When rhombohedral Sc₃N₂ (space group R3̄m) is calculated with DFT-PBEsol, the isotropically averaged Drude plasma energy is 3.101 eV, the intraband plasma energy for polarisation parallel to the basal plane is 3.614 eV, the unscreened plasma frequency along c is 1.650 eV, the mean ρ0 × λ over crystal directions is 16.05 10⁻¹⁶ Ω m², the basal-plane ρλ is 11.77 10⁻¹⁶ Ω m² and the ρλ along the c-axis is 58.87 10⁻¹⁶ Ω m².

We ran DFT-PBEsol on rhombohedral Ga₄Al₃PAs₆ (space group R3m) (+3% uniaxial strain along [0001]) (remark: without LO-TO splitting) and found that its top zone-centre optical mode is 398 cm^-1.

We ran DD-RSH-CAM on trigonal GaAl₅N₆ (space group P31m) and found that its calculated min. direct gap is 5.887 eV.

In the lab, TiC (Fm-3m) shows a volume of 10.13 Å³/atom (diffraction). When rock salt TiC is calculated with MS-B86bl, the cell volume per atom is 10.2 Å³ per atom.

When orthorhombic Ba₂Ta₂O₇ (space group Cmcm) (at 20 GPa) is calculated with hybrid DFT (HSE06), the calculated min. direct gap is 3.592 eV.

We ran hybrid DFT (HSE06) on tetragonal Rb₂In₂PbSn (space group P4mm) (+3.6% shear strain between [001] and [110]) and found that its frequency of the lowest Γ-point optical mode (negative values denote imaginary frequencies) is 27.68 cm^-1.

We ran r2SCANh on NaSrAlH6 (space group F-43m) (+3% shear strain between [001] and [110]) and found that its calculated min. direct gap is 3.803 eV, its E_strained − E_unstrained is 0.841 meV atom⁻¹ and its shearing stress (τ) is 0.802 GPa.

We ran DFT-PBEsol on CaAlSb (space group I4/mmm) and found that its formation enthalpy is -0.51 eV per atom.